First-principles data

crystal, symmetry, case, method, remark, calculated minimum direct band gap [eV], experiment
Rb5PI2, P4/mmm, at 1 GPa, PBE+D3(BJ), -, 0.956, -
Ru2GeSi, P21, -0.8% uniaxial strain along [001], PBEsol, doubtful: the gap is so narrow that the bands may be crossed or inverted, 0.270, "unstrained RuSi0.5Ge0.5 (alloy, P213): band gap = 0.2 eV (electrical transport)"
Y₃GaO₆, Cmc2₁, "+1% uniaxial strain along [001], other dimensions held", PBE0@PBE, -, 6.397, "unstrained Y3GaO6 (Cmc21): band gap = 5.49 eV (powder, UV-visible absorption)"
InAlO3, P63/mmc, at 6 GPa, PBE+D2, -, 2.705, -
lead hafnate, R3m, +2% biaxial strain in the (0001) plane, PBE, -, 2.988, "unstrained PbHfO3 (perovskite, Pbam): band gap = 3.4 eV (optical measurement)"
Ge₂CO₂, I-4m2, -3% biaxial strain in the (001) plane, GW (G₀W₀@PBEsol), -, 3.096, -
HfSSe, -, isolated sheet, HSE06@PBE, -, 1.623, -
Pb₃Sn₂S₄Se, Cm, -, PBE, doubtful: the gap is so narrow that the bands may be crossed or inverted, 0.101, -
rutile (titanium dioxide), -, +1% uniaxial strain along [001], rSCAN, -, 2.182, "unstrained TiO2 (rutile, P42/mnm): smallest direct gap = 3.2 eV"
MoSe2, -, "sheet, on the lattice of MoS2", r²SCAN+rVV10+SOC, -, 1.935, -
NaLaTi2O6, P4/mmm, +0.8% uniaxial strain along [110], PBEsol, -, 2.096, -
B-tantalum pentoxide, C2/c, "+2.25% biaxial strain in the (010) plane, other dimensions held", r²SCAN+rVV10, -, 3.513, "unstrained Ta2O5 (Amm2): band gap = 4.0 eV (powder, diffuse reflectance)"
ordered Mg₀.₅Hg₀.₅In₂S₄, F-43m, +4.5% biaxial strain in the (110) plane, HSE06, -, 1.419, -
berndtite (tin disulfide), P-3m1, -0.5% biaxial strain in the (0001) plane, GW (G₀W₀@PBE), -, 2.698, "unstrained SnS2 (CdI2 type, P-3m1): smallest direct gap = 2.88 eV (single crystal, forbidden direct transitions, optical absorption)"
ordered Cd₀.₅Zn₀.₅Te, P3m1, -, GLLB-SC, -, 1.433, -
Cs₂SnBr₃I₃, Fmm2, +2.25% biaxial strain in the (001) plane, LAK, -, 0.990, "unstrained Cs2SnBr3I3 (cubic, Fm-3m): band gap = 1.43 eV"
AlIn2GaN4, Cm, +2.25% shear strain between [010] and [100], PBE0@PBE, -, 2.304, -
SnSi₁₁, Cm, -1.5% uniaxial strain along [001], PBE0@PBE, -, 1.713, -
SrSnHfTiO6, F-43m, -, HSE06, -, 4.110, -
RbNaMgF₄, P4/mmm, -, HSE06@PBE, -, 7.316, -
K₅AgSe₃, P-62m, -1.5% biaxial strain in the (0001) plane, HSE06@PBE, -, 2.022, -
YInN₂, P4/mmm, on the lattice of YScN2, r2SCAN, -, 0.274, -
SbGa₃Al₂N₆, Cm, -, HSE06@PBE, -, 1.198, -
TlNaI₂, P4/mmm, on the lattice of TlInI2, HSE06, -, 3.281, -